DFT-r2SCAN predicts that Mg3ZnO4 (Pm-3m, #221) ((001) in-plane biaxial strain of +2%, no out-of-plane cell relaxation) has an energy relative to the unstrained cell of 8.644 meV/atom and a mean in-plane stress, positive in tension of 7.263 GPa.
r2SCAN+D3(BJ)-ATM gives tetragonal BaO2 (I4/mmm) (+0.75% uniaxial strain along [001]) a volume of 17 Å³/atom. When unstrained BaO2 (I4/mmm) is measured, the volume is 16.33 Å³/atom (diffraction).